Simulation summary

HSE06 hybrid DFT predicts that SiGeC4N8 (P-43m) has a calculated band gap Eg of 5.6 eV. MACE-MPA-0 (machine-learned potential) predicts that Co3Fe2Ni (Pmm2) has a lowest zone-center optical phonon frequency (negative if imaginary) of 84.59 1/cm. MACE-MPA-0+D3(BJ) (machine-learned potential) gives ZnSiN2 (zinc silicon nitride) (#160) an elastic stiffness coefficient c44 of 68.67 GPa. DFT-LDA gives Pb3SnTi2O9 (#8) (-0.5% uniaxial strain parallel to [010]) (remark: doubtful: the cell may not be fully relaxed) an average electron effective mass of 1.20 m_e. GFN1-xTB (tight binding) gives gray tin (tin) (-0.8% uniaxial strain parallel to [001]) (remark: without LO-TO splitting) a highest phonon wavenumber at q = 0 (without LO–TO splitting) of 215 1/cm. In the lab, Sn (alpha (diamond cubic), Fd-3m) shows a highest zone-centre phonon of 196.7 cm⁻¹ (film, 300 K, Raman mapping). HSE06@PBE gives InGaAl2N4 (#82) (external pressure of 2.5 GPa) a calculated band gap Eg of 3.4 eV. rVV10 gives InAlSeTe2 (R3m) (on the lattice of InSbSeTe2) a mean nearest-neighbour distance of 2.892 Å and an average Al-site bond length (6 nearest neighbors) of 2.900 Å. DFT (PBEsol) predicts that hcp La (P63/mmc) (started as hcp) has a Debye temperature (elastic) of 142.4 K. Measurements on La (hexagonal) find a Debye temperature of 140 K (approximate). r2SCAN+D3(BJ) predicts that Ca3Ag3PBi2 (P-6) has a formation enthalpy of -0.7 eV per atom. mBJ predicts that CaY2Ta2O9 (#139) (external pressure of 4 GPa) (remark: doubtful) has a harmonic mean of the directional hole effective masses of 2.132 m_e. r2SCAN meta-GGA predicts that Al2GeSiO7 (#8) (remark: doubtful: it includes the strain energy of another functional's geometry) has a formation enthalpy of -2.8 eV per atom. PET-MAD-S 1.6 (machine-learned potential) predicts that B3PAs2 (#44) (+1.6% (100) biaxial strain) (remark: without LO-TO splitting) has a highest phonon wavenumber at q = 0 (without LO–TO splitting) of 726 1/cm. RPBE gives CoNiGeSi (#99) (+1.5% (100) biaxial strain) a DOS within ~0.2 eV of EF of 0.504 states/eV per atom and a ⟨vF⟩ of 3.329 10⁵ m/s. DFT (PBEsol) predicts that GaAlP2 (#26) has a volume per atom of 20 Å3/atom. PET-MAD-S 1.6 (machine-learned potential) predicts that MnCo (#187) (+1.5% uniaxial strain parallel to [0001]) has a strain energy per atom of 2.896 meV atom⁻¹ and a σ_uniaxial (tensile > 0) of 6.164 GPa. PET-MAD-S 1.6 (machine-learned potential) gives GaAlAsSb (#160) (-1% (10-10) biaxial strain) a strain energy per atom of 1.769 meV atom⁻¹ and a direction-averaged in-plane stress σip (positive for tension) of -1.163 GPa.